Computed values

formula, symmetry, system, observed, functional, remark, result
In4PAs3, "Pmn21, orthorhombic", "(1 0 0) surface, slab thickness = 8.5 Å", -, PBEsol, -, conduction band minimum below the vacuum level 4.04 eV
CdIn4P4S, "R3m, rhombohedral", "substitutional Al impurity at the In site (site 4 of 4), 1 of 16 replaced", -, MACE-MPA-0 (machine-learned potential), -, substitution energy E_sub -0.68 eV
Rb4Hg2O, "C2/m, monoclinic", "(0 1 0) surface, slab thickness = 8.5 Å", -, r2SCAN+D3(BJ)-ATM, "doubtful: the cells may differ in a second way, such as a distortion that only some of them made, so their differences needn't come from the stated change", conduction band minimum below the vacuum level 1.69 eV
Ba3Ga2, "P4/mbm, tetragonal", "neutral Ga vacancy, 40-atom supercell", -, r2SCAN+SOC, -, density of states within about 0.4 eV of the Fermi energy 1.107 states/eV per atom
CuCd2GaS4, "Cm, monoclinic", "(0 1 0) surface, slab thickness = 3.9 Å", -, LDA, -, E_vac − E_VBM 5.54 eV
MgZrAuAg, F-43m, "Hf substituting for Zr, 1 in 8", -, PET-OMat-S (machine-learned potential), -, substitution energy E_sub 0.22 eV
MnRhCoGa, "F-43m, cubic", -, -, MACE-MPA-0 (machine-learned potential), -, incompressibility 183 GPa
Sb2SeTe2, -, "neutral Te antisite on the Se site in a sheet, 20-atom supercell, elemental reference states", -, LAK, doubtful: it includes the strain energy of another functional's geometry, energy of formation 0.15 eV
CdGeTeO6, P312, "(11-20) surface, 5.1 Å film", -, r2SCAN, -, "calculated direct gap E_g,dir 1.981 eV"
Bi2CuO4, I4/mmm, "(100) surface, 7.8 Å film", "Bi2CuO4 (P4/ncc): work function = 5.79 eV (film, UPS secondary-electron cutoff)", LDA, -, electron work function 5.29 eV
Ti2Fe, "I4/mmm, tetragonal", "(1 1 0) surface, slab thickness = 8.3 Å", -, PBEsol, -, calculated band gap 0.00 eV
HfZrBi, "I4mm, tetragonal", "(1 1 0) surface, slab thickness = 5.3 Å", -, TM, doubtful: it includes the strain energy of another functional's geometry, E_surf 1.25 J/m2
Ti2Pt2Pd, P4/mbm, "(100) surface, 3.6 Å film", -, rMS-RPBEl, -, calculated band gap 0.00 eV
SrTiSb2, "R-3m, rhombohedral", "(11-20) surface, slab thickness = 4.1 Å", -, r2SCAN, -, E_surf 0.53 J/m2
BaPtSi3, "I4mm, tetragonal", "neutral Pt antisite on the Si site (5-fold site), 25-atom supercell, elemental reference states", -, HSE06, doubtful: it includes the strain energy of another functional's geometry, energy of formation -1.28 eV
Sr2BiSbV2O10, "P1, triclinic", -, -, PET-OMat-S+D3(BJ) (machine-learned potential), -, V/N 15.6 Å3/atom
Cr2TaNbC4, "R-3m, rhombohedral", "(11-20) surface, slab thickness = 6.1 Å", -, HSE06, doubtful: it includes the strain energy of another functional's geometry, E_surf 3.43 J/m2
Hf2Si, I4/mcm, "Cd substituting for Si, 12.5% Cd", -, PBEsol, -, density of states within about 0.4 eV of the Fermi energy 0.605 states/eV per atom
monoclinic gallium(III) selenide, -, -, volume = 24.56 Å³/atom (diffraction), r2SCAN, -, V/N 25.1 Å3/atom
KMgAgS2, P2/c, "neutral S-on-Ag antisite, 40-atom cell", -, PBEsol, -, total spin magnetic moment of the cell 1 Bohr magnetons; highest spin magnetic moment among all atomic sites 0.255 Bohr magnetons
FeCo3, "I4/mmm, tetragonal", "neutral interstitial O atom, supercell size: 32 atoms, chemical potential limit: Co-rich", -, LDA, doubtful: it includes the strain energy of another functional's geometry, energy of formation -1.59 eV
Y3Au2Ga, "P4/mmm, tetragonal", -, -, r2SCAN, -, density of states within about 0.2 eV of the Fermi energy 0.527 states/eV per atom
Ga2Al5Sb7, I-4m2, -, -, r2SCAN, -, length of lattice vector a 4.367 Å; lattice parameter c 43.12 Å
Ti3TaCoAl5, "P4mm, tetragonal", "(1 1 0) surface, slab thickness = 7.9 Å", -, r2SCAN+rVV10, doubtful, DOS spin polarization near E_F 1.98 %